How well do first-principles methods describe wurtzite BeO (P63mc)?

Band gap. Experiment gives 10.6 eV, 10.5 eV (300 K, average over anisotropy), 10.63 eV (wurtzite, 77 K, direct) and 10.4 eV. Calculations give 10.37 eV with GW (G₀W₀@PBEsol), 7.56 eV with DFT (PBE), 8.52 eV with r2SCAN meta-GGA, 7.56 eV with PBE+D3(BJ), 7.62 eV with TM, 11.18 eV with GW (G₀W₀@r2SCAN), 11.51 eV with evGW0, 10.29 eV with PBEsol-1/2, on the r2SCAN structure, 10.38 eV with GW (G₀W₀@PBE), 10.64 eV with GW (G₀W₀@LDA), 11.73 eV with DD-r2SCANH, on the r2SCAN structure, 9.61 eV with mBJ, 9.57 eV with HSE06 hybrid DFT and 11.04 eV with GW (G₀W₀@HSE06).

Highest zone-center phonon (calculated without LO-TO splitting). Measurements give 1097 cm⁻¹ (bromellite, Raman). Calculations give 898 cm⁻¹ with PBE0, 860 cm⁻¹ with DFT (PBE), 849 cm⁻¹ with PET-OMat, harmonic, on a structure that the potential relaxed and DFT didn't, 872 cm⁻¹ with PBE+D3, 878 cm⁻¹ with optB88-vdW, 894.8 cm⁻¹ with DFT-LDA, 897 cm⁻¹ with r2SCAN meta-GGA, 871.5 cm⁻¹ with DFT (PBEsol), 898 cm⁻¹ with HSE06 hybrid DFT, 878 cm⁻¹ with vdW-DF3-opt2, 901.8 cm⁻¹ with r2SCAN+D3(BJ)-ATM, 872 cm⁻¹ with vdW-DF2, 869.8 cm⁻¹ with SG4 and 847 cm⁻¹ with revPBE.

C44. Measurements give 147.7 GPa (single crystal, 300 K). Calculations give 141 GPa with BLYP, 149 GPa with PBE0, 134 GPa with RPBE, 149 GPa with r2SCAN+rVV10, 136.9 GPa with DFT (PBEsol), 150 GPa with HSEsol, 151 GPa with r2SCAN+D4, 145 GPa with DFT-LDA, 147 GPa with r2SCAN meta-GGA, 146 GPa with MS2, 125.2 GPa with SevenNet-0 (machine-learned potential), 149 GPa with HSE06 hybrid DFT, 140 GPa with optB88-vdW and 136.9 GPa with DFT (PBE).

Poisson's ratio. Experiment gives 0.26 (ceramic, 99.5% BeO), 0.252 (ceramic, 99.5% pure, density 2.86 g/cm3, acoustic microscopy pulse echo), 0.201 (isotropic average of measured elastic constants) and 0.25 (ceramic, typical value). Calculations give 0.201 with r2SCAN meta-GGA, 0.207 with revPBE+D3, 0.206 with HSE06 hybrid DFT, 0.222 with PET-OMAD-S (machine-learned potential), 0.201 with r2SCAN+D4, 0.19 with vdW-DF2, 0.203 with rVV10, 0.213 with DFT (PBEsol), 0.206 with PBE0, 0.203 with vdW-DF-cx, 0.192 with LAK, 0.204 with r2SCANh, 0.215 with DFT-LDA and 0.205 with DFT (PBE).

Grüneisen parameter at 300 K. Measurements give 1.27. Calculations give 0.97 with PBEsol, quasi-harmonic to first order, 0.983 with DFT (PBE), 0.91 with DFT (PBEsol), 0.995 with PET-OMAD-S (machine-learned potential), 0.977 with r2SCAN meta-GGA and 1 with r2SCAN, quasi-harmonic to first order.

Density. In the lab it is 3.025 g/cm³ (given as specific gravity), 3 g/cm³ (alpha, hexagonal), 3.0104 g/cm³ (bromellite, X-ray density) and 3.03 g/cm³ (alpha, 300 K). Calculations give 2.92 g/cm³ with BEEF-vdW, 3.05 g/cm³ with HSE06 hybrid DFT, 3.09 g/cm³ with HSEsol, 3.04 g/cm³ with r2SCAN+rVV10, 3.03 g/cm³ with r2SCAN+U, 3.03 g/cm³ with r2SCAN meta-GGA, 2.956 g/cm³ with DFT (PBE), 3.09 g/cm³ with r2SCAN0 and 3.014 g/cm³ with DFT (PBEsol).

Bulk modulus. In the lab it is 224 GPa (wurtzite) and 220 GPa. Calculations give 232 GPa with DFT-LDA, 217.2 GPa with DFT (PBEsol), 225 GPa with r2SCAN meta-GGA, 218 GPa with revPBE+D3, 220 GPa with LAK, 207.6 GPa with SevenNet-0 (machine-learned potential), 207 GPa with PBEsol, Reuss's bound at 300 K, on the crystal relaxed again in that, 204 GPa with vdW-DF2, 225 GPa with MS2, 209 GPa with DFT (PBE), 214 GPa with rev-vdW-DF2, 228 GPa with PBE0, 216 GPa with vdW-DF3-opt2 and 228 GPa with HSE06 hybrid DFT.

C12. In the lab it is 126.5 GPa (bromellite, single crystal), 127 GPa (bromellite) and 125 GPa (from X-ray data). Calculations give 122.5 GPa with r2SCAN meta-GGA, 129 GPa with r2SCAN+D3, 128 GPa with PBE0, 108 GPa with RPBE, 121 GPa with vdW-DF3-opt2, 117 GPa with DFT (PBE), 129 GPa with r2SCANh, 120 GPa with optB88-vdW, 135 GPa with DFT-LDA, 125.5 GPa with DFT (PBEsol), 125.4 GPa with PET-OMAD-S (machine-learned potential), 119 GPa with rev-vdW-DF2, 110 GPa with revPBE and 128 GPa with HSE06 hybrid DFT.

Volume. In the lab it is 6.90 Å³/atom (diffraction). Calculations give 6.769 Å³/atom with PET-MAD-S 1.6+D3(BJ) (machine-learned potential), 7.003 Å³/atom with CHGNet 0.3.0 (machine-learned potential), 6.822 Å³/atom with SCAN, 6.893 Å³/atom with revPBE+D3(BJ), 6.81 Å³/atom with PBE0, 7.11 Å³/atom with BEEF-vdW, 6.861 Å³/atom with mBEEF, 6.774 Å³/atom with PBEsol+D3(BJ), 6.889 Å³/atom with DFT (PBEsol), 6.878 Å³/atom with r2SCAN meta-GGA, 7.07 Å³/atom with MACE-MPA-0 (machine-learned potential), 6.85 Å³/atom with r2SCAN+U, 6.889 Å³/atom with MS1 and 7.019 Å³/atom with DFT (PBE).

Longitudinal speed of sound. In the lab it is 12.05 km/s (bromellite, polycrystal, 298 K, ultrasonic interferometry), 12.16 km/s (298 K), 12.391 km/s (wurtzite, 298 K, Hill average of single-crystal elastic constants, ultrasonic pulse) and 11.44 km/s (ceramic, 99.9% pure, 0.6% porosity). Calculations give 12 km/s with DFT-LDA, 12.2 km/s with r2SCAN+D3, 11.9 km/s with optB86b-vdW, 12 km/s with vdW-DF2, 11.84 km/s with DFT (PBEsol), 11.9 km/s with vdW-DF3-opt2, 11.9 km/s with PBE+D3, 11.7 km/s with RPBE, 11.8 km/s with DFT (PBE), 11.9 km/s with revPBE+D3, 12 km/s with optB88-vdW, 12.08 km/s with r2SCAN meta-GGA, 12.2 km/s with LAK and 12.1 km/s with MS2.